DFT results

When InPbSb [P63mc] is calculated with HSE, the formation energy is -0.01 eV per atom.
When La2IrCuC [#123] is calculated with r²SCAN+rVV10, the average DOS within approximately ±0.2 eV of the Fermi level is 0.402 states/eV per atom.
We ran GGA-PBEsol on SrZnSi2N4 [#82] and found that its orientationally averaged effective hole mass (harmonic average) is 1.691 m0, its G_VRH is 65.72 GPa, its Young's modulus (Voigt–Reuss–Hill average) is 171.8 GPa, its C11 is 289.7 GPa and its C12 is 93.80 GPa.
We ran PET-OMat-S (machine-learned potential) on PtZn2Si [P63/mmc] and found that its G_VRH is 36.32 GPa, its Young's modulus (Voigt–Reuss–Hill average) is 99.53 GPa, its C11 is 212.3 GPa, its C12 is 154.7 GPa, its C13 is 55.66 GPa and its C33 is 211.8 GPa.
When hexagonal barium bromide [#189] (+1.5% uniaxial strain along [1-100]) is calculated with r²SCAN, the average volume per atom is 34.4 Å³/atom. Experiment gives unstrained BaBr2 (Pnma) a volume of 33.90 Å³/atom (diffraction).
We ran GFN1-xTB (tight binding) on NaCl-type gallium(III) nitride (+2% uniaxial strain along [001], other dimensions held) and found that its elastic strain energy is 2.824 meV/atom and its axial stress under uniaxial loading (tensile positive) is 3.884 GPa.
When TaCu3 [#225] is calculated with BEEF-vdW, the average volume per atom is 13.6 Å³/atom.
When SrTiO3 (STO) [#148] is calculated with vdW-DF-cx, the average volume per atom is 13.2 Å³/atom. In the lab, SrTiO3 (Pm-3m) shows a volume of 11.91 Å³/atom (diffraction).
We ran OFR2 on LaYSiSe [#160] and found that its formation energy is -1.45 eV per atom.
When Cs2PbS2O8 [#166] is calculated with RS-DDH, the calculated minimum vertical band gap is 7.524 eV.
We ran HISS on Al6PAs4Sb [#156] (on the lattice of Ga6PAs4Sb) and found that its calculated minimum vertical band gap is 1.687 eV.
We ran rSCAN on HfIrPdIn [#216] and found that its formation energy is -0.74 eV per atom.
When LiNCO [#63] is calculated with r²SCAN+D3(BJ) (remark: without LO-TO splitting), the highest Γ-point phonon frequency is 2237 cm-1.
When HfS2 (hafnium disulphide) [#166] is calculated with vdW-DF-C09, the average volume per atom is 21.9 Å³/atom.
We ran r²SCAN on KLa2NbO6 [C2/m] (+2% biaxial strain in the (001) plane) and found that its minimum optical phonon frequency ω_min at the Γ point (imaginary modes negative) is 84.58 cm-1.
We ran DFT-LDA on WMo2S5Te [#8] and found that its orientationally averaged effective hole mass (harmonic average) is 0.842 m0.
When La2PdZn [Amm2] is calculated with r²SCAN, the electron-phonon coupling parameter is 0.821 and the electron mean free path at 300 K is 1.999 nm.
When brookite (titania) (+1.6% uniaxial strain along [001], other dimensions held) is calculated with GGA-PBEsol, the minimum optical phonon frequency ω_min at the Γ point (imaginary modes negative) is 109.4 cm-1, the mean high-frequency relative permittivity is 7.024 and the directionally averaged long-wavelength refractive index is 2.650. Experimentally, unstrained TiO2 (brookite, Pbca) has a refractive index of 2.583 (single crystal, lower of two listed indices). Experimentally, unstrained TiO2 (rutile, P42/mnm) has an electronic permittivity of 7.33 (low temperature).
We ran rMGGAC on Zr4C2SbTe [#187] and found that its calculated VBM–CBM gap is 0.00 eV.
When VGeBi [I4mm] is calculated with SCAN, the average volume per atom is 18.9 Å³/atom.
We ran PET-OMat-S (machine-learned potential) on SnAu2InSb2 [#115] (remark: doubtful: the cell is unstable against strain in DFT) and found that its bulk modulus K is 66 GPa.
When Ba2LaRuO6 [#148] (-1% uniaxial strain along [11-20]) is calculated with HSE (remark: not the ground state), the calculated VBM–CBM gap is 2.21 eV.
When Mg2CdZnSe4 [#115] is calculated with PET-OMat-S+D3(BJ) (machine-learned potential), the G_VRH is 16.92 GPa, the Young's modulus (Voigt–Reuss–Hill average) is 45.81 GPa, the C11 is 80.89 GPa, the C12 is 30.13 GPa, the C13 is 45.65 GPa and the C33 is 66.23 GPa.
We ran GGA-PBEsol on Mg2SSe [#166] and found that its average volume per atom is 18.8 Å³/atom.
We ran r²SCAN on Ti2AgAl3 [#156] (remark: without LO-TO splitting) and found that its highest Γ-point phonon frequency is 338 cm-1.
When H2AlBr5 [#1] is calculated with HSE06+D3, the minimum optical phonon frequency ω_min at the Γ point (imaginary modes negative) is 22.83 cm-1.
We ran HSE on LiBaP [P4/nmm] and found that its formation energy is -1.05 eV per atom.
We ran MACE-MPA-0 (machine-learned potential) on HgCdSTe [#160] and found that its G_VRH is 13.36 GPa, its Young's modulus (Voigt–Reuss–Hill average) is 35.98 GPa, its C11 is 61.17 GPa, its C12 is 29.02 GPa, its C13 is 26.14 GPa and its C33 is 65.85 GPa.
When ZrRuRhGa [F-43m] (+2.25% shear strain between [110] and [001]) is calculated with SevenNet-l3i5 (machine-learned potential), the minimum optical phonon frequency ω_min at the Γ point (imaginary modes negative) is 108.8 cm-1.
When NiAs-type MgSe [P63/mmc] is calculated with rMGGAC, the calculated minimum vertical band gap is 4.218 eV. In experiments on MgSe (zinc blende, F-43m), the band gap is 4.05 eV (300 K).
When Au3Si [#65] is calculated with HSE, the average DOS within approximately ±0.2 eV of the Fermi level is 0.349 states/eV per atom and the average Fermi velocity is 8.893 10⁵ m/s.
We ran HSE06+D3(BJ) on Ga4TeSe2S [#6] and found that its average volume per atom is 24.4 Å³/atom.